Simulation summary

According to SevenNet-0 (machine-learned potential), AgGaO2 in R3m (remark: doubtful: it includes the strain energy of another functional's geometry) has an E_form of -0.95 eV/atom.
According to SevenNet-l3i5 (machine-learned potential), Ca2OF2 in Cmmm, orthorhombic has an E_form of -3.28 eV/atom.
According to GGA-PBE, K2PdH4 in I4/mmm, tetragonal has an E_form of -0.30 eV/atom.
At the r²SCAN level, LuSiGeTaO8 in I-4m2, tetragonal shows an E_form of -2.92 eV/atom.
At the GGA-PBE level, ZrHfS4 in P3m1 (remark: doubtful: it includes the strain energy of another functional's geometry) shows an E_form of -1.62 eV/atom.
At the PET-OMat-S (machine-learned potential) level, Co4Al3Fe in Im-3m, cubic shows an E_form of -0.46 eV/atom.
According to r²SCAN, Nb4CS3 in P3m1, trigonal (remark: doubtful) has an E_form of -0.84 eV/atom.
Measurements on InCuS2 (I-42d) find a formation enthalpy of -0.5744 eV/atom. At the WC level, InCuS2 in P3m1, trigonal shows an E_form of -0.48 eV/atom.
According to PET-OMat-S (machine-learned potential), Ti2NbMoC4 in R3m, rhombohedral has an E_form of -0.58 eV/atom.
At the GGA-PBEsol level, Hf3SnO8 in Immm shows an E_form of -3.05 eV/atom.
When AlP (F-43m) is measured, the formation enthalpy is -166.5 kJ/mol (single crystal, 298 K). At the GGA-PBEsol level, wurtzite AlP in P63mc shows an E_form of -0.57 eV/atom.
At the r²SCAN level, MnIn2O4 in Fd-3m, cubic (remark: doubtful: it includes the strain energy of another functional's geometry) shows an E_form of -1.89 eV/atom.
According to SevenNet-0 (machine-learned potential), InAu2Sb in P-6m2, hexagonal has an E_form of -0.14 eV/atom.
At the PET-OMAD-S (machine-learned potential) level, Ga6AlP2As5 in Cm, monoclinic shows an E_form of -0.35 eV/atom.
At the MACE-MPA-0 (machine-learned potential) level, MgInAlO4 in Imma, orthorhombic shows an E_form of -2.51 eV/atom.
At the revTPSS level, hafnium germanate in P-4m2, tetragonal (remark: doubtful: it includes the strain energy of another functional's geometry) shows an E_form of -2.40 eV/atom.